* orthorhombic TiNbRu3Ga in Amm2, uniaxially strained by -3% along [001]: PET-OMat-S (machine-learned potential) (remark: without LO-TO splitting) highest zone-center phonon frequency 277 cm-1
* tetragonal Ta5V in P4/mmm: GGA-PBEsol (remark: without LO-TO splitting) highest zone-center phonon frequency 208 cm-1
* cubic ZrNbMoCu in F-43m: MACE-MPA-0 (machine-learned potential) (remark: without LO-TO splitting) highest zone-center phonon frequency 183 cm-1
* rhombohedral Ag2RuBr6 in R-3: rVV10 (remark: without LO-TO splitting) highest zone-center phonon frequency 210 cm-1
* orthorhombic Nb5Pt in Cmmm: HSE (remark: without LO-TO splitting) highest zone-center phonon frequency 245 cm-1
* monoclinic InSeI in C2/m: LDA (remark: doubtful: it relaxed to a cell whose proportions differ from the given one's by over 8%; without LO-TO splitting) highest zone-center phonon frequency 220 cm-1
* monoclinic ordered In2S0.5Se0.5 in C2/m, +2% (001) biaxial strain: PET-OMAD-S (machine-learned potential) (remark: without LO-TO splitting) highest zone-center phonon frequency 170 cm-1
* delta-Sb2Te, uniaxially strained by +0.8% along [1-100]: rVV10 (remark: without LO-TO splitting) highest zone-center phonon frequency 161 cm-1; vs lab value: Sb2Te (P-3m1): highest zone-centre phonon = 162 cm⁻¹ (film, Raman at room temperature)
* Lu6AlGaN2 in Fm-3m: r²SCAN (remark: without LO-TO splitting) highest zone-center phonon frequency 473 cm-1
* trigonal B5Al3P5As3 in P3m1: GGA-PBEsol (remark: without LO-TO splitting) highest zone-center phonon frequency 731 cm-1
* HgZnTe2 in P3m1: HSE (remark: without LO-TO splitting) highest zone-center phonon frequency 181 cm-1
* rhombohedral KNa2LaI6 in R3, +1.5% (0001) biaxial strain: r²SCAN+D3(BJ) (remark: without LO-TO splitting) highest zone-center phonon frequency 150 cm-1
* hexagonal Cr2AlB in P63/mmc, +1.6% strain along the [11-20] axis, no transverse cell relaxation: HSE (remark: without LO-TO splitting) highest zone-center phonon frequency 743 cm-1
* tetragonal TaWSi2As2 in P4mm: GGA-PBEsol (remark: without LO-TO splitting) highest zone-center phonon frequency 439 cm-1
* trigonal CaMg2P2 in P-3m1: PET-OMat-S (machine-learned potential) (remark: without LO-TO splitting) highest zone-center phonon frequency 317 cm-1
* monoclinic ZrTa2MoSi2 in Cm: GGA-PBEsol (remark: without LO-TO splitting) highest zone-center phonon frequency 438 cm-1
* B2Al4AsSb5 in P3m1, +4.5% shear strain between [0001] and [1-100]: GGA-PBEsol (remark: without LO-TO splitting) highest zone-center phonon frequency 539 cm-1
* monoclinic Sr9Te2Se in C2/m: r²SCAN (remark: without LO-TO splitting) highest zone-center phonon frequency 126 cm-1
* AgCu2Al4 in Cmmm: GGA-PBEsol (remark: without LO-TO splitting) highest zone-center phonon frequency 346 cm-1
* B3As2Sb in P-4m2, on the lattice of B3P2Sb: r²SCAN (remark: without LO-TO splitting) highest zone-center phonon frequency 784 cm-1
* trigonal AlSiCN in P3m1, pressurized to 8 GPa: r²SCAN (remark: without LO-TO splitting) highest zone-center phonon frequency 837 cm-1
* monoclinic Cu10InSn in C2/m, -2.4% (010) biaxial strain: r²SCAN (remark: without LO-TO splitting) highest zone-center phonon frequency 252 cm-1
* monoclinic Ti2Zr4B3C in C2: PET-OMAD-S (machine-learned potential) (remark: without LO-TO splitting) highest zone-center phonon frequency 571 cm-1
* monoclinic Ca6Te2S3Se in C2, keeping the Sr6Te2S3Se lattice: r²SCAN (remark: without LO-TO splitting) highest zone-center phonon frequency 220 cm-1